We ran r2SCAN+rVV10 on monoclinic C₈H₁₀O₃ [P2₁] and found that its electron density-of-states effective mass is 6.6 m₀, its effective density of states in the conduction band at 300 K is 4.3e+20 per cm³, its energy difference between the first and second conduction bands is 0.00 eV, its effective hole mass is 5.0 m₀, its effective hole mass for density of states calculations is 4.1 m₀ and its effective density of states for holes at T = 300 K is 2.1e+20 per cm³.
When orthorhombic Hf₃SnB [Cmcm] is calculated with r2SCAN, the elastic shear modulus is 85.4 GPa, the E is 211 GPa, the Poisson's ratio ν is 0.23, the mass density is 11.6 g/cm³, the bulk modulus of elasticity is 130 GPa and the elastic anisotropy (universal index) is 0.36.
We ran r2SCAN on trigonal HfTiNb [P3̄m1] and found that its V/N is 19.2 Å³/atom.
When tetragonal AlTaO₄ [I4₁/a] is calculated with r2SCAN, the number of 3p electrons per aluminum atom in filled states is 0.6, the occupied Al 3p band center relative to the valence band maximum is -3.97 eV, the number of 5d electrons per tantalum atom in filled states is 2.2, the occupied Ta 5d band center relative to the valence band maximum is -4.01 eV, the number of 2p electrons per oxygen atom in filled states is 5.0 and the occupied O 2p band center relative to the valence band maximum is -2.74 eV.
We ran r2SCAN on orthorhombic Ta₆Mo₅Ir [Immm] and found that its Bader partial charge averaged over Ta sites is 0.76 e, its Bader partial charge averaged over Mo sites is -0.52 e and its Bader partial charge averaged over Ir sites is -1.94 e.
We ran r2SCAN+rVV10 shifted to the HSE06 gap on triclinic C₁₃H₂₁BrMgO [P1̄] and found that its absorption threshold for vertical transitions at α = 1 μm⁻¹ is 5.12 eV, its calculated absorption edge offset above Eg is 0.03 eV, its absorption threshold for vertical transitions at α = 10 μm⁻¹ is 5.16 eV, its α_dir(589 nm) is 0.00 per μm and its theoretical maximum power conversion efficiency of a 0.5 μm thick solar cell from direct absorption is 0.0 %.
We ran r2SCAN+U on triclinic Zn₂Cr₅(PO₄)₆ [P1̄] and found that its Pugh's ratio B/G is 2.14, its longitudinal elastic wave velocity (vl) is 7.74 km s⁻¹, its transverse speed of sound is 4.16 km s⁻¹, its mean sound speed is 4.64 km s⁻¹, its Debye temperature TD is 623 K and its minimum lattice thermal conductivity is 1.8 W m-1 K-1.
We ran r2SCAN on tetragonal ScInSn₂ [P4/mmm] and found that its number of 3d electrons per scandium atom in filled states is 1.9, its centre of gravity of the occupied Sc 3d states with respect to the Fermi energy is -2.09 eV, its number of 5s electrons per indium atom in filled states is 1.3, its centre of gravity of the occupied In 5s states with respect to the Fermi energy is -5.53 eV, its number of 5p electrons per indium atom in filled states is 2.0 and its centre of gravity of the occupied In 5p states with respect to the Fermi energy is -4.09 eV.
We ran r2SCAN+rVV10 on triclinic C₁₂H₉Br₂IN₂Zn [P1̄] and found that its E above hull is 246 meV per atom, its cohesive energy of the solid is 4.87 eV per atom, its mass density is 2.53 g/cm³ and its DFT+SOC formation energy is -0.081 eV per atom.
We ran r2SCAN+U+rVV10 on rhombohedral RbK₂VBr₆ [R3] and found that its saturation magnetization is 0.067 T.
We ran r2SCAN on tetragonal Pd₇Bi₂SbAs₂ [I4/mmm] and found that its V/N is 20.0 Å³/atom.
When orthorhombic K₂C₂O₄ [Pbam] is calculated with r2SCAN, the V/N is 14.2 Å³/atom. When K2C2O4 (Pbam) is measured, the volume is 14.35 Å³/atom (diffraction).